Experiment gives TiTe2 (P-3m1) a band gap of 0 eV (metallic, no gap). Within r2SCAN+D4, TiTe2 (space group R3m) is found to have a calculated electronic band gap of 0.0 eV.
Li$_4$Ca$_3$Si$_2$N$_6$ (space group P$\bar{1}$) was studied in an estimate of Ce³⁺'s light (r2SCAN+U ΔSCF and a learned potential's force constants), where its estimated Stokes shift of the Ce³⁺ emission equals 0.26 eV and its estimated spectral width of each of the two luminescence bands of trivalent cerium at room temperature equals 221 meV.